Calculated properties

[CHGNet 0.3.0 (machine-learned potential)] cubic Co3Ni(111) slab (space group Pm-3m), thickness t = 10.0 Å: surface energy γ = 1.45 J/m²
[r²SCAN] monoclinic AgH3NBr (space group P2_1/m), mercury replacing silver (Hg_Ag), substitution level 1/8: total spin magnetic moment of the cell = 1 μ_B, largest on-site spin moment = 0.232 μ_B
[r2SCAN+D3(BJ)] triclinic BSeS (space group P-1), arsenic replacing selenium (As_Se), substitution level 1/12: total spin magnetic moment of the cell = 1 μ_B, largest on-site spin moment = 0.207 μ_B
[HSE06] GaB4As3PSb (space group P1): formation enthalpy = -0.07 eV atom⁻¹
[r2SCAN+SOC] tetragonal YPd2Sn2 (space group P4/nmm): computed electronic band gap = 0.00 eV
[HSE06] monoclinic CsLiTeBr4Cl2 (space group C2): enthalpy of mixing ΔH_mix from the P312 end members CsLiTeCl6 and CsLiTeBr6 = -0.622 meV atom⁻¹
[PBEsol+U+SOC] SmCd2, thin (10-10)-oriented layer, thickness ≈ 9 Å, Li substituted for the outermost Cd: density of electronic states g(E) within roughly 0.2 eV on either side of the Fermi level = 0.916 states/eV per atom, largest on-site spin moment = 5.735 μ_B, highest atom-resolved orbital moment mL in absolute value = 1.391 μ_B
[PET-OMat-S (machine-learned potential)] monoclinic La5YP2As4 (space group C2/m): formation enthalpy = -1.56 eV atom⁻¹
[HSE06] rhombohedral NiPbF6 (space group R-3): V/N = 14.4 Å^3/atom [experiment: volume = 13.71 Å³/atom (diffraction)]
[r²SCAN] CuAl4 (space group I4/mmm): a-axis lattice constant = 2.806 Å, unit cell dimension c = 18.77 Å
[r²SCAN] tetragonal NiZrGeAs (space group P4/nmm), aluminum replacing nickel (Al_Ni), substitution level 1/8: density of electronic states g(E) within roughly 0.4 eV on either side of the Fermi level = 0.454 states/eV per atom
[HSE06] hexagonal Zr3CuAl3Si2(10-10) slab (space group P-62m), thickness t = 17.4 Å: computed electronic band gap = 0.00 eV
[r²SCAN] WIr3 (space group Pmmn), (100) surface, 8.7 Å film: density of electronic states g(E) within roughly 0.2 eV on either side of the Fermi level = 0.705 states/eV per atom
[rMS-RPBEl] TiV5Sn2 (space group P-4m2), Ta substituting for Ti, 1 in 4: density of electronic states g(E) within roughly 0.4 eV on either side of the Fermi level = 1.310 states/eV per atom
[SOGGA] cubic Na2LiCoH6(110) slab (space group Fm-3m), thickness t = 7.4 Å: electron affinity = 2.73 eV
[PBEsol] Ca3Cu4Si2 (space group C2/m): density of electronic states g(E) within roughly 0.4 eV on either side of the Fermi level = 0.462 states/eV per atom